Calculated properties

formula, symmetry, system, method, remark, highest optical phonon frequency at Γ [1/cm], experiment
NdS, Fm-3m, -, PET-OMat-S (machine-learned potential), without LO-TO splitting, 258, -
rhombohedral Cs2IBr, R-3m, -, r2SCAN, without LO-TO splitting, 72, -
MoS2, -, "sheet, +1.6% uniaxial strain in its plane, at right angles to a shortest lattice vector", r2SCAN, without LO-TO splitting, 465, -
rhombohedral Li2ZrWO6, R3, -, PET-OMat-S+D3(BJ) (machine-learned potential), without LO-TO splitting, 865, -
orthorhombic Mn2FeCo3Ni6, Pmm2, -, MEAM (force field), without LO-TO splitting, 306, -
cubic CdTe2, Pa-3, -, MACE-MPA-0+D3(BJ) (machine-learned potential), without LO-TO splitting, 174, -
cubic tetrairon mononitride, Pm-3m, -, PET-OMat-S (machine-learned potential), without LO-TO splitting, 588, -
monoclinic Mg8Se2Te3S3, Pm, -, MACE-MPA-0 (machine-learned potential), without LO-TO splitting, 325, -
trigonal GeSi2, P-3m1, "(0001) biaxial strain, ε_∥ = +2%, ε_⊥ = 0", PBEsol, without LO-TO splitting, 476, -
Rh2O3, R-3c, +1% biaxial strain in the (0001) plane, r²SCAN+D3(BJ), without LO-TO splitting, 625, -
tetragonal hafnium titanate, I-4m2, -, PBE+U, without LO-TO splitting, 655, -
rhombohedral ScInGa2O6, R3, -, MACE-MPA-0 (machine-learned potential), without LO-TO splitting, 626, -
trigonal MgMnTe2, P3m1, with the lattice vectors of MgZnTe2, PBEsol, without LO-TO splitting, 268, -
RuW7, Im-3m, -, SevenNet-l3i5 (machine-learned potential), without LO-TO splitting, 213, -
tetragonal Sr2ScNbO6, P4/mmm, -, PBE, without LO-TO splitting, 757, -
tetragonal BaSr2Hf3O9, P4/mmm, -, SevenNet-l3i5 (machine-learned potential), without LO-TO splitting, 758, -
orthorhombic LuYAl2O6, Imm2, -, MACE-MPA-0+D3(BJ) (machine-learned potential), without LO-TO splitting, 773, -
anatase-type zirconium(IV) oxide, -, "biaxial ε_∥ = +3%, (001) plane", PBEsol, without LO-TO splitting, 545, "unstrained ZrO2 (monoclinic, P21/c): highest zone-centre phonon = 757 cm⁻¹ (highest Raman-active mode, Raman spectroscopy)"
Pd2InAs, Pmn21, -, PET-OMat-S (machine-learned potential), without LO-TO splitting, 216, -
hexagonal TaSiC2, P63mc, -, PET-OMat-S (machine-learned potential), without LO-TO splitting, 714, -
tetragonal hafnium zirconate, P-4m2, "biaxial ε_∥ = -1%, (001) plane", PBEsol, without LO-TO splitting, 677, -
anti-CdI2-type dititanium monoxide, P-3m1, -, PET-OMAD-S (machine-learned potential), without LO-TO splitting, 514, -
KAu3O2, P-3m1, -, PBE, without LO-TO splitting, 524, -
MoRu, P4/mmm, on the lattice of MoCu, LDA, without LO-TO splitting, 261, -
KNi2Se2, I4/mmm, "+2% biaxial strain in the (001) plane, other dimensions held", PET-MAD-S 1.6 (machine-learned potential), without LO-TO splitting, 212, -
orthorhombic YSc2N3, Immm, 4 GPa, PET-OMAD-S (machine-learned potential), without LO-TO splitting, 565, -
trigonal SiGe, P-3m1, "biaxial ε_∥ = -1.2%, (0001) plane", PET-OMat-S (machine-learned potential), without LO-TO splitting, 479, "Si0.5Ge0.5 (diamond-type random alloy, Fd-3m): highest zone-centre phonon = 490 cm⁻¹ (film, 300 K, Raman scattering)"
monoclinic disilver carbonate, -, -, PET-OMAD-S+D3(BJ) (machine-learned potential), without LO-TO splitting, 1491, -
CsCu2I3, Cmcm, -, PBEsol, without LO-TO splitting, 158, -
CuAu-I ordered InGaAs2, P-4m2, -, rSCAN, without LO-TO splitting, 248, -
rhombohedral Cd5S3Se2, R3m, -, r2SCAN, without LO-TO splitting, 291, -
rhombohedral W4CoNi, R-3m, -, EAM (force field), doubtful: it relaxed to a cell whose proportions differ from the given one's by over 8%; without LO-TO splitting, 261, -